Formula	Symmetry	Case	Theory	Remark	Theoretical VBM–CBM gap [eV]	experiment
tetragonal PbTiO₃	#99	under an applied pressure of 4 GPa	GW (G₀W₀@PBE)	-	3.28	-
hexagonal-diamond Ge	-	under biaxial strain of +3.6% in the (0001) plane	GGA-PBEsol	-	0.00	-
wurtzite AlSb	#186	-	GW (G₀W₀@PBE)	-	1.68	AlSb (F-43m): band gap = 1.65 eV (300 K)
Ta2NbWAl12	Pmmm	at 20 GPa	GGA-PBEsol	-	0.00	-
SrCa₂MgGe₂	#31	-	PBE0	doubtful: the step to a band edge, which was taken from another method's bands, may not hold here	0.98	-
ordered Hg₀.₅Zn₀.₅S	#186	under an applied pressure of 4.5 GPa	HSE06@PBE	-	1.50	-
AlBN₂	#26	-	GGA-PBEsol	-	3.93	-
HfB₂	#191	fixed TaB₂ cell	r²SCAN	-	0.00	unstrained HfB2 (P6/mmm): band gap = 0 eV (a metal, no gap)
ordered Ge₀.₂₅Si₀.₇₅	#115	under biaxial strain of +1% in the (100) plane	HSE06@PBE	-	0.84	-
HfSi2N4	R3m	-1% biaxial strain in the (11-20) plane	HSE06@PBE	-	3.65	-
ZnTe	F-43m	-1.5% biaxial strain in the (001) plane, other dimensions held	LAK	-	1.88	unstrained ZnTe (zincblende, F-43m): band gap = 2.3 eV
ordered AlSe₀.₅S₀.₅	-	free-standing 2D crystal, fixed Ga₂SeS cell	HSE	-	2.82	-
YScAlN₃	#156	-	HSEsol	-	1.30	-
PbZrO₂Se	#123	-	GGA-PBEsol	-	0.90	-
Pb₃HfF₁₀	#47	-	GGA-PBE	-	3.22	-
Mg₂ScNbO₆	#123	-	GLLB-SC	-	3.96	-
orthorhombic BaTiO₃	-	-	GW (G₀W₀@LDA)	-	3.79	BaTiO3 (tetragonal, P4mm): band gap = 3.3 eV
Hg₂ZnTe₃	#5	(100) biaxial strain, ε_∥ = +2%, ε_⊥ = 0	revPBE	-	0.44	-
cubic BaF₂	#225	[111] axis strained uniaxially by +1.6%	rSCAN	-	7.21	unstrained BaF2 (Fm-3m): band gap = 10.5 eV
h-BN	-	[112̄0] axis strained uniaxially by -2%	HSE06@PBE	-	4.86	unstrained BN (hexagonal, P63/mmc): band gap = 6.4 eV (approximate)
L12 Fe3Ni	Pm-3m	+1% uniaxial strain along [001]	GGA-PBEsol	-	0.00	-
Li2SrNb2O7	I4/mmm	+1.5% uniaxial strain along [001]	GGA-PBE	-	1.58	-
Mg₃PAs	#67	[001] axis strained uniaxially by +1.2%	HSE	-	1.08	-
In₄LiF₅	#166	-	WC	-	0.00	-
KLaTi2O6	I-42m	+1.6% biaxial strain in the (001) plane, other dimensions held	GGA-PBE	-	1.81	-
MgCd₂ZnO₄	#8	under an applied pressure of 15 GPa	DFT-LDA	-	0.24	-
ZnCl₂	#137	-	r²SCAN+D3(BJ)	-	4.41	-
HfNb₃S₈	#10	-	GGA-PBE	-	0.00	-
VHfCN	#160	fixed TiHfCN cell	rev-vdW-DF2	-	0.00	-
HfZrGe₂O₈	#3	under biaxial strain of -1% in the (100) plane	GGA-PBE	-	3.05	-
MgTa₂O₆	#136	[001] axis strained uniaxially by +3.6%	HSE06@PBE	-	4.80	unstrained MgTa2O6 (P42/mnm): band gap = 4.28 eV (absorption edge in optical transmission)
cubic perovskite CsPbBr₃	-	under biaxial strain of +1% in the (111) plane	GGA-PBE	-	1.71	-